We ran PBEsol on LaCuRhGe2 [I-4m2] and found that its bulk elastic modulus is 118 GPa.
We ran PBEsol on NaAgGa2S4 [I-42m] and found that its bulk elastic modulus is 57 GPa.
We ran r2SCAN on Ru2O5 [C2/m] and found that its bulk elastic modulus is 134 GPa.
We ran PBEsol on ordered HgS0.8Se0.2 [I-4] and found that its bulk elastic modulus is 58 GPa.
We ran PBEsol on zinc diphosphide [P6_3/mmc] and found that its bulk elastic modulus is 90 GPa. Measurements on ZnP2 (P43212) find a bulk modulus of 62.91 GPa (listed as experimental).
When SrZn2F6 [C2/m] is calculated with SevenNet-l3i5+D3(BJ) (machine-learned potential), the bulk elastic modulus is 60 GPa.
When IrCuMg4 [P4/mmm] is calculated with PBEsol, the bulk elastic modulus is 58 GPa.
When ordered FeCo2Al0.5Ga0.5C [I4/mmm] is calculated with PBEsol, the bulk elastic modulus is 255 GPa.
We ran PET-MAD-S 1.6 (machine-learned potential) on ordered KAuSe0.25S0.75 [Pm] and found that its bulk elastic modulus is 13 GPa.
We ran HSE06 on KYRuH6 [F-43m] and found that its bulk elastic modulus is 63 GPa.
We ran PBEsol on Ti3Zn2In [Cmmm] and found that its bulk elastic modulus is 116 GPa.
When CsNaS [P6_3/mmc] is calculated with PBEsol, the bulk elastic modulus is 21 GPa.